DFT results

formula, space group, case, observed, functional, result
Zn3Hg3Se4Te2, "P3m1, No. 156", "-4.5% uniaxial strain along [0001], other dimensions held", -, GGA-PBEsol, E_strained − E_unstrained 16.97 meV per atom; uniaxial stress (tension positive) -4.343 GPa
Ti4MoSi3, Cmmm, -, -, LAK, DOS within ~0.2 eV of E_F 0.797 states/eV per atom
FeCr3, "Cmcm, No. 63", -, -, GGA-PBEsol, net magnetic moment μ 0.42 μB/atom
Ga4Al3SbAs6, R3m, -, -, SevenNet-l3i5+D3(BJ) (machine-learned potential), lowest zone-center optical phonon frequency (negative if imaginary) 29.55 1/cm
SiO2, "P6_322, No. 182", -2% uniaxial strain along [1-100], unstrained SiO2 (P3221): volume = 12.56 Å³/atom (diffraction), MACE-MPA-0 (machine-learned potential), cell volume per atom 15.5 A^3/atom
CuTeBiSe, "R3m, No. 160", -, -, rVV10, theoretical E_g^dir 0.777 eV
GeSeTe, -, "sheet, -0.5% biaxial strain in its plane", -, HSE12s, theoretical VBM–CBM gap 0.00 eV
C12H8AgN5O3, "C2, No. 5", at 1 GPa, -, rVV10, m_h* (harmonic average over directions) 3.635 mₑ
Ti4MoCu3, P4/mmm, -0.8% uniaxial strain along [100], -, r²SCAN, DOS within ~0.2 eV of E_F 0.784 states/eV per atom; degree of spin polarisation around E_F 0.98 %; max. atomic spin moment m_s 0.757 μB; E_strained − E_unstrained 0.574 meV per atom; uniaxial stress (tension positive) -1.027 GPa
MgCoFe2B, P4/mmm, -, -, r²SCAN, theoretical VBM–CBM gap 0.00 eV
C2H6Hg, "P2_1/c, No. 14", -, -, HSE06+BSE, binding energy E_bind of the lowest momentum-direct exciton 1.314 eV; optical gap (lowest bright exciton) 4.531 eV; refractive index n at 589 nm with electron-hole interaction 1.900
In4N2AsSb, "Pmm2, No. 25", -, -, HSE, B_0 80 GPa